Computed values

We ran HISS on Ti3AsO2 (P-3m1) and found that its theoretical bandgap energy is 0.00 eV.

We ran sX-LDA on wurtzite cadmium sulphide (strained +3% in shear between [0001] and [11-20]) and found that its theoretical bandgap energy is 1.72 eV. As measured, unstrained CdS (P63mc) has a band gap of 2.41 eV.

We ran PBEsol+SOC on IrMn (P4/mmm) (+1% biaxial strain in the (001) plane) and found that its theoretical bandgap energy is 0.00 eV.

We ran HSE06 on C5H10N2NiO8 (P-1, no. 2) (at a pressure of 4 GPa) and found that its theoretical bandgap energy is 4.24 eV.

When GaCuPt2 (P4/mmm, no. 123) is calculated with HSE06, the theoretical bandgap energy is 0.00 eV.

When KCN5O2 (Cc, no. 9) ((001) in-plane biaxial strain of -0.5%) is calculated with HSE06, the theoretical bandgap energy is 4.34 eV.

We ran RS-DDH on Mg2PN3 (Cmc21, no. 36) (under uniaxial strain of +0.75% in the [001] direction) and found that its theoretical bandgap energy is 5.75 eV. In the lab, unstrained Mg2PN3 (Cmc21) shows a band gap of 5.0 eV (powder, diffuse reflectance).

When Mg2SbAs3 (Cmc21, no. 36) is calculated with PBEsol, the theoretical bandgap energy is 0.45 eV.

When Ge3NbO8 (Cmmm) (on the lattice of Hf3NbO8) is calculated with HSE06, the theoretical bandgap energy is 0.00 eV.

When Pt5CuP (P4/mmm) is calculated with HSE06, the theoretical bandgap energy is 0.00 eV.

When AgSrSb (P-6m2, no. 187) (fixed BaAgSb cell) is calculated with HSE06, the theoretical bandgap energy is 0.31 eV.

We ran rSCAN on LiAuBaGe2 (I-4m2, no. 119) and found that its theoretical bandgap energy is 0.00 eV.